Crystal, Symmetry, Case, expt., Functional, Remark, Result
C5H3I2N, Fmm2, at 1 GPa, -, r2SCAN+D3(BJ), -, calculated smallest direct gap 3.537 eV
C6H14N4O6, P21/c, +3% biaxial strain in the (100) plane, -, LDA, -, calculated smallest direct gap 3.010 eV
Zn3ScInSe6, "R3, No. 146", -, -, r2SCAN, -, calculated smallest direct gap 1.962 eV
CdZn3Te4, I-42m, -, -, HSE06, -, calculated smallest direct gap 1.927 eV
C8O4Te2, "Pnnm, No. 58", +2% biaxial strain parallel to (001), -, HSE06+D3, -, calculated smallest direct gap 1.707 eV
CsRbH2, "P4/mmm, No. 123", -2.4% biaxial strain parallel to (110), -, PBEsol, -, calculated smallest direct gap 2.576 eV
lithium hexafluorohafnate, "P-31m, No. 162", external pressure of 3 GPa, -, PBEsol, -, calculated smallest direct gap 7.717 eV
BaCr2O5, "Pmmn, No. 59", -, -, HSE06, -, calculated smallest direct gap 2.809 eV; hole mass (harmonic mean over directions) 2.224 m_e; largest spin moment on one atom 1.645 μB
MgHg4S2Se3, "R3m, No. 160", -, -, HSE06, -, calculated smallest direct gap 0.349 eV
Cd2Mg6S5Te3, "P3m1, No. 156", -, -, HSE06, -, calculated smallest direct gap 1.374 eV
Cs2Hg2Te3, "C2/m, No. 12", -, -, GW (G0W0 from r2SCAN), -, calculated smallest direct gap 1.213 eV
KLuTe2, P63/mmc, -, -, CAM-B3LYP+SOC, -, calculated smallest direct gap 5.366 eV; shear modulus (Hill average) 18.81 GPa; Young's modulus (Hill average) 46.80 GPa; elastic constant C11 61.82 GPa; elastic constant C12 18.33 GPa; elastic constant C13 15.39 GPa
lithium hexafluorotitanate, "P42/mnm, No. 136", +2.4% biaxial strain parallel to (100), -, GW (G0W0 from r2SCAN), doubtful: the cell may not be fully relaxed, calculated smallest direct gap 8.803 eV
BaZn2As2, P-3m1, "+2% biaxial strain in the (0001) plane, other dimensions held", -, HSE06, -, calculated smallest direct gap 0.657 eV; median energy of the optical transitions 3.668 eV
Ba3V2O8, R-3m, -2% biaxial strain in the (0001) plane, "unstrained Ba3V2O8 (R-3m): band gap 3.8 eV (powder, diffuse reflectance)", GW (G0W0 from r2SCAN), -, calculated smallest direct gap 6.493 eV
Ag4TeSe2, "P1, No. 1", +2% uniaxial deformation along [100], -, r2SCAN, doubtful: the gap is so narrow that the bands may be crossed or inverted, calculated smallest direct gap 0.333 eV
beta-Al2TiO5, Cmcm, -, -, revTPSS, -, calculated smallest direct gap 3.408 eV
cubic CsPbBr3, Pm-3m, -, -, r2SCAN, -, calculated smallest direct gap 2.040 eV
YInSe3, R3m, -, -, r2SCAN+D3(BJ), -, calculated smallest direct gap 1.078 eV
LuVN2, "P63/mmc, No. 194", -, -, HSE06, -, calculated smallest direct gap 0.875 eV
C4H11NO2Te, Pmn21, at 3 GPa, -, HSE06+D3(BJ), -, calculated smallest direct gap 3.828 eV
LiAl2NbO6, "R3, No. 146", -, -, HSE06, -, calculated smallest direct gap 5.304 eV; hole mass (harmonic mean over directions) 2.145 m_e
BaMgLa2O5, "Immm, No. 71", -, -, HSE06, -, calculated smallest direct gap 4.305 eV
C8H14O4, P1, at 0.5 GPa, -, SOGGA11, -, calculated smallest direct gap 5.103 eV